{"formula": "Hf3 In1 N1", "sg": "Pm-3m", "case": "(100)-oriented surface", "xc": "r²SCAN", "surface energy per unit area [J/m²]": 1.50}
{"formula": "O36 Te1 W11", "sg": "P4mm", "xc": "HSE", "calculated Eg [eV]": 1.55}
{"formula": "Ba1 Cu2 Mg2 P4 Sr2", "sg": "P-3m1", "xc": "HSE", "calculated direct band gap [eV]": 1.53, "calculated band gap in the presence of spin-orbit coupling [eV]": 0.68, "ρ [g/cm³]": 4.09, "decomposition energy ΔEd (compound minus competing phases) [meV per atom]": 12}
{"formula": "F32 Ge6 Mo1 Pb1 Ti4", "sg": "Pm", "xc": "r2SCAN+U+rVV10", "enthalpy of formation [eV/atom]": -2.84}
{"formula": "Ba1 Cu1 Li1 S2", "sg": "Fddd", "xc": "r²SCAN", "enthalpy of formation [eV/atom]": -1.49}
{"formula": "Al1 Ru2 Zr1", "sg": "P4/mmm", "case": "(100)-oriented surface", "xc": "r²SCAN", "surface energy per unit area [J/m²]": 2.38}
{"formula": "Al2 C35 O1 Si34", "sg": "Amm2", "xc": "HSEsol", "calculated Eg [eV]": 2.04}
{"formula": "Ca1 O2 V1", "sg": "R-3m", "xc": "r2SCAN+U", "average volume per atom [Å³/atom]": 11.6}
{"formula": "Mn2PtAg", "sg": "P4/mmm", "case": "(001) surface, sites: 1", "xc": "RPA, on RPBE's structures", "RPA adsorption energy of H [eV]": -0.28, "RPA adsorption energy of N [eV]": -0.82, "hydrogen adsorption energy minus nitrogen adsorption energy within the random-phase approximation (RPA) [eV]": 0.54}
{"formula": "As1 Cu1 Ga2 Te2", "sg": "I-4m2", "case": "(001)-oriented surface", "xc": "r2SCAN+rVV10", "surface energy per unit area [J/m²]": 0.54}
{"formula": "B5 Ir24 Y8", "sg": "Pm-3m", "xc": "r²SCAN", "ρ [g/cm³]": 15.88, "decomposition energy ΔEd (compound minus competing phases) [meV per atom]": 17, "atomization energy per atom [eV/atom]": 7.05, "N(EF) [per eV per atom]": 0.41}
{"formula": "Ba9 La2 S12", "sg": "C2/m", "xc": "r2SCAN+rVV10", "shear modulus [GPa]": 25, "modulus of elasticity in tension [GPa]": 63}
{"formula": "Ge3 Ni1 Pt1", "sg": "P-3m1", "case": "(0001)-oriented surface", "xc": "r²SCAN", "E_ads(H) from r2SCAN [eV]": -0.23}
{"formula": "B1 Pd5", "sg": "P2_1/c", "xc": "RPBE", "RPBE adsorption energy of H [eV]": -0.27, "E_ads of OH (RPBE) [eV]": -0.14, "difference in adsorption energy (H minus OH) calculated with the RPBE functional [eV]": -0.13}
{"formula": "In1 Se1", "sg": "I4/mcm", "xc": "HSE06 with spin-orbit coupling", "calculated Eg [eV]": 0.23, "expt.": "In1 Se1 (γ, R3m): band gap 1.25 eV (single crystal, 298 K, PL peak energy, exfoliated multilayer flake about 20 nm thick, photoluminescence)"}
{"formula": "Si-I", "xc": "RPA on RPBE's orbitals, for r2SCAN+rVV10's lowest face", "surface energy γ (RPA) [J/m²]": 1.61}
{"formula": "Ca1 La1 Mg1 O6 Ta1", "sg": "Pc", "xc": "r²SCAN", "enthalpy of formation [eV/atom]": -3.40}
{"formula": "La2 O5", "sg": "C2/c", "xc": "r²SCAN", "magnetization M [μB per atom]": 0.00}
{"formula": "CuAlGeSiP4", "sg": "I-4", "case": "interstitial H", "xc": "r2SCAN, against HSE06's band edges", "EC − ED [eV]": 0.46, "acceptor CTL w.r.t. VBM [eV]": 1.03, "deepest defect transition level, from the nearer of the VBM and CBM [eV]": 0.46, "E_f(H_i⁺, EF = E_VBM) [eV]": 0.92}
{"formula": "Au2 Pd1", "sg": "P-3m1", "case": "(01-14)-oriented surface", "xc": "r²SCAN", "electron work function [eV]": 5.09}
{"formula": "Au2 F8 Mg1", "sg": "P2_1/c", "xc": "r²SCAN", "ρ [g/cm³]": 6.17, "decomposition energy ΔEd (compound minus competing phases) [meV per atom]": -34, "atomization energy per atom [eV/atom]": 3.33}
{"formula": "Ga1 Re1 Si1", "sg": "Fdd2", "xc": "r2SCAN+rVV10", "magnetization M [μB per atom]": 0.00}
{"formula": "Ge2 Ru1 Si10 Th3 Y4", "sg": "Pm", "xc": "r²SCAN", "magnetization M [μB per atom]": 0.00}
{"formula": "B2 Mn5 Si1", "sg": "I4/mcm", "xc": "r²SCAN", "shear modulus [GPa]": 135, "modulus of elasticity in tension [GPa]": 317}
{"formula": "ordered In0.75Al1.25O3", "sg": "Ia-3d", "case": "neutral O monovacancy, oxygen-rich environment", "xc": "HSE", "defect formation enthalpy ΔHf [eV]": 5.56}
{"formula": "O3 W1", "sg": "Pnma", "xc": "r2SCAN+rVV10", "average volume per atom [Å³/atom]": 12.2, "expt.": "O3 W1 (P21/c): volume 13.24 Å³/atom (diffraction)"}
{"formula": "Mg17 Zn12", "sg": "I-43m", "case": "(100)-oriented surface", "xc": "r²SCAN", "surface energy per unit area [J/m²]": 0.82}
{"formula": "Be1 Hg26 S27", "sg": "F-43m", "xc": "HSEsol", "enthalpy of formation [eV/atom]": -0.29}
{"formula": "In", "sg": "I4/mmm", "case": "dilute Hf impurity", "xc": "r²SCAN", "heat of solution of hafnium on the indium sublattice [eV]": 0.09, "enthalpy of solution of Hf substituting for In at the solubility limit [eV]": 0.97, "misfit volume of substitutional hafnium on the indium sublattice [Å³]": -17.1}
{"formula": "CsTa9Te16", "sg": "P-3m1", "xc": "r2SCAN+rVV10", "ρ [g/cm³]": 7.97, "decomposition energy ΔEd (compound minus competing phases) [meV per atom]": 45, "atomization energy per atom [eV/atom]": 4.90, "N(EF) [per eV per atom]": 0.26}
{"formula": "B3 Ir2 Mo2 Re1", "sg": "P3m1", "xc": "r²SCAN", "average volume per atom [Å³/atom]": 11.9}
{"formula": "Co1 Cu1 In2 Sn4", "sg": "C2/m", "xc": "r²SCAN", "magnetization M [μB per atom]": 0.00}